First-principles data

With GGA-PBEsol, we obtain for In4AlP4As (Imm2) (+1.5% biaxial strain in the (010) plane) (remark: without LO-TO splitting) a highest-frequency Γ mode without LO–TO splitting of 379 cm^-1.
With MACE-MPA-0 (machine-learned potential), we obtain for Y4AsBiSb2 (Cmmm, No. 65) ((001) biaxial strain, ε = -3.6%) (remark: without LO-TO splitting) a highest-frequency Γ mode without LO–TO splitting of 215 cm^-1.
Calculations on PbSn4S5 (R-3m) with r2SCAN meta-GGA (remark: without LO-TO splitting) yield a highest-frequency Γ mode without LO–TO splitting of 232 cm^-1.
With r2SCAN meta-GGA, we obtain for BSi2As (I-42d, No. 122) (under biaxial strain of +1% in the (100) plane, other dimensions fixed) (remark: without LO-TO splitting) a highest-frequency Γ mode without LO–TO splitting of 735 cm^-1.
With rigid-ion Morse (force field), we obtain for Mg6ZnO7 (I4/mmm, No. 139) (remark: without LO-TO splitting) a highest-frequency Γ mode without LO–TO splitting of 699 cm^-1.
Calculations on MgZnCuInS4 (I-4, No. 82) (under +2.25% shear between [001] and [110]) with GGA-PBEsol (remark: without LO-TO splitting) yield a highest-frequency Γ mode without LO–TO splitting of 350 cm^-1.
With PET-MAD-S 1.6 (machine-learned potential), we obtain for NaAgTe (F-43m, No. 216) (remark: without LO-TO splitting) a highest-frequency Γ mode without LO–TO splitting of 178 cm^-1.
With HSE06 hybrid DFT, we obtain for Ta4Nb3 (R-3m, No. 166) (remark: without LO-TO splitting) a highest-frequency Γ mode without LO–TO splitting of 183 cm^-1.
Calculations on VIrPd (P63/mmc, No. 194) (using the VIrCo cell parameters) with r2SCAN meta-GGA (remark: without LO-TO splitting) yield a highest-frequency Γ mode without LO–TO splitting of 361 cm^-1.
Calculations on Hf3Ru2Ni (P4/mmm, No. 123) with GGA-PBEsol (remark: without LO-TO splitting) yield a highest-frequency Γ mode without LO–TO splitting of 200 cm^-1.
With GGA-PBEsol, we obtain for Pd5In (Cmmm, No. 65) (remark: without LO-TO splitting) a highest-frequency Γ mode without LO–TO splitting of 212 cm^-1.
With PET-MAD-S 1.6 (machine-learned potential), we obtain for NbIn2 (P4/mmm, No. 123) (remark: without LO-TO splitting) a highest-frequency Γ mode without LO–TO splitting of 192 cm^-1.
Calculations on CuHg2GaSe4 (I-4, No. 82) with AM05 (remark: without LO-TO splitting) yield a highest-frequency Γ mode without LO–TO splitting of 239 cm^-1.
Calculations on Ba10SrLa (I4/mmm, No. 139) with MACE-MPA-0 (machine-learned potential) (remark: without LO-TO splitting) yield a highest-frequency Γ mode without LO–TO splitting of 90 cm^-1.
With GGA-PBEsol, we obtain for KZnP (P63/mmc) (remark: without LO-TO splitting) a highest-frequency Γ mode without LO–TO splitting of 330 cm^-1.
Calculations on LaSc2NS2 (P-3m1, No. 164) with GGA-PBEsol (remark: without LO-TO splitting) yield a highest-frequency Γ mode without LO–TO splitting of 418 cm^-1.
Calculations on Rb2NaAsF6 (Fm-3m) with GGA-PBEsol (remark: without LO-TO splitting) yield a highest-frequency Γ mode without LO–TO splitting of 479 cm^-1.
Calculations on TiTa2Si2C5 (P3m1) with HSE06 hybrid DFT (remark: without LO-TO splitting) yield a highest-frequency Γ mode without LO–TO splitting of 818 cm^-1.
With PET-OMat-S (machine-learned potential), we obtain for Mg2YNi2 (I4/mmm) (remark: without LO-TO splitting) a highest-frequency Γ mode without LO–TO splitting of 344 cm^-1.
With PET-OMat-S (machine-learned potential), we obtain for TiPSe (Immm) (remark: without LO-TO splitting) a highest-frequency Γ mode without LO–TO splitting of 340 cm^-1.
Calculations on VW2 (I4/mmm, No. 139) with r2SCAN meta-GGA (remark: without LO-TO splitting) yield a highest-frequency Γ mode without LO–TO splitting of 312 cm^-1.
Calculations on ZrSi2C3 (Imm2, No. 44) (-3% uniaxial strain parallel to [010]) with GGA-PBEsol (remark: without LO-TO splitting) yield a highest-frequency Γ mode without LO–TO splitting of 786 cm^-1.
With GGA-PBEsol, we obtain for LaSnSbO6 (P312, No. 149) (remark: without LO-TO splitting) a highest-frequency Γ mode without LO–TO splitting of 647 cm^-1.
Calculations on CGeSi6 (Cm, No. 8) with MACE-MPA-0 (machine-learned potential) (remark: without LO-TO splitting) yield a highest-frequency Γ mode without LO–TO splitting of 534 cm^-1.
With r2SCAN meta-GGA, we obtain for α-magnesium sulfate (remark: without LO-TO splitting) a highest-frequency Γ mode without LO–TO splitting of 1244 cm^-1. Measurements on MgSO4 (Pnma) find a highest zone-centre phonon of 1256 cm⁻¹ (powder, Raman spectroscopy).
Calculations on Sc2ZrN3 (Immm, No. 71) (-1% uniaxial strain parallel to [010]) with SevenNet-l3i5 (machine-learned potential) (remark: without LO-TO splitting) yield a highest-frequency Γ mode without LO–TO splitting of 531 cm^-1.
With GGA-PBEsol, we obtain for CaBiO3 (R3, No. 146) (under an applied pressure of 5 GPa) (remark: without LO-TO splitting) a highest-frequency Γ mode without LO–TO splitting of 603 cm^-1.
With r2SCAN meta-GGA, we obtain for EuInAlGe2 (P3m1, No. 156) (remark: without LO-TO splitting) a highest-frequency Γ mode without LO–TO splitting of 261 cm^-1.
With PBEsol+D3, we obtain for Cd2AsCl (I-42d, No. 122) (remark: without LO-TO splitting) a highest-frequency Γ mode without LO–TO splitting of 271 cm^-1.
Calculations on MgRh5 (P-62m, No. 189) ((0001) biaxial strain, ε = +2%) with GGA-PBEsol (remark: without LO-TO splitting) yield a highest-frequency Γ mode without LO–TO splitting of 308 cm^-1.
With r2SCAN meta-GGA, we obtain for Hf4LiCu (Cmmm) (remark: without LO-TO splitting) a highest-frequency Γ mode without LO–TO splitting of 435 cm^-1.
Calculations on Ga3Al2PAs4 (R3m) with GFN1-xTB (tight binding) (remark: without LO-TO splitting) yield a highest-frequency Γ mode without LO–TO splitting of 355 cm^-1.